r2SCAN+SOC gives Ag substituting for Au (site 6 of 7) in Pd2Au7CuSn6 in Pm (1 in 14) (remark: doubtful: it includes the strain energy of another functional's geometry) a substitution energy of 0.07 eV.
HSE06 hybrid DFT gives the (11-20) surface of Cs5CuBi2 in R-3m (12.9 Å film) a ⟨d_NN⟩ of 3.338 Å, a slab thickness between the outermost nuclei of 11.06 Å and a shortest interatomic distance d_min of 2.597 Å.
HSEsol predicts that a (110) slab of zirconium tin telluride (ZrSnTe4) in Imma (14.0 Å film) (remark: doubtful: this k-mesh is coarse for a metal) has a workfunction of 5.63 eV.
HSE06 hybrid DFT predicts that ordered Hf4.5Zr6.5TaN12 in P3 (far pair) has a density of states N(E) averaged over approximately E_F ± 0.4 eV of 0.222 states/eV per atom.
DFT (PBEsol) gives silver bismuth fluoride (AgBiF4) in P4/mmm a compression modulus of 80 GPa.
HSE06 hybrid DFT gives the intermetallic Hf3TaRh2 (110) surface in P4/mmm (6.9 Å film) a workfunction of 4.16 eV.
MACE-MPA-0 (machine-learned potential) predicts that BaIrIn2 in Cmcm has a volume of 26.8 A^3/atom. As measured, it has a volume of 25.71 Å³/atom (diffraction).
vdW-DF-cx gives a neutral Pt vacancy (8-fold site) in LaPt4Ni in P-31m (36-atom cell) a density of states N(E) averaged over approximately E_F ± 0.4 eV of 0.814 states/eV per atom.
MACE-MPA-0 (machine-learned potential) predicts that intermetallic ScCoPt2 in P4/mmm has a compression modulus of 188 GPa.
r2SCAN meta-GGA gives substitutional Sn on the S site in stannite-type Cu2ZnGeS4 (12.5% Sn) a unit cell dimension a of 5.348 Å, a unit-cell edge length c of 10.90 Å, a mean dopant-site bond length (CN = 4) of 2.574 Å and a per-atom volume change ΔV/V_0 of 5.060 %.
r2SCAN meta-GGA predicts that ZrSnGeSiO8 in Pm (remark: doubtful: the cell and its end members may not have kept one structure) has a ΔE_mix vs. P2/m Sn2GeSiO8 and P2/m Zr2GeSiO8 of 0.022 meV/atom.
rVV10 predicts that a (11-20) surface slab of ordered Mg0.5Hg0.5I (about 8 Å thick (on the ordered crystal's own axes), with Br for the outermost I) has an ionization potential (IP) of 5.36 eV.
DFT-LDA gives substitutional Hf on the Sc site in intermetallic ScCu2Al3 in P6/mmm (25% Hf) (remark: doubtful: the k-mesh, or the interpolation on it, may be too coarse) a density of states N(E) averaged over approximately E_F ± 0.4 eV of 0.331 states/eV per atom.
DFT (PBEsol) predicts that substitutional Al on the Si site in iron silicide (Fe5Si) in P-3m1 (1 in 6) has a substitution energy of 0.69 eV.
r2SCAN meta-GGA gives the neutral Ge vacancy in titanium cobalt germanide (Ti4Co7Ge6) in Im-3m (34-atom cell) a density of states N(E) averaged over approximately E_F ± 0.4 eV of 0.606 states/eV per atom.
TPSS gives the ordered MgS0.5Se0.5 (100) surface in Pmmn (3.8 Å film) an ionization potential (IP) of 5.43 eV.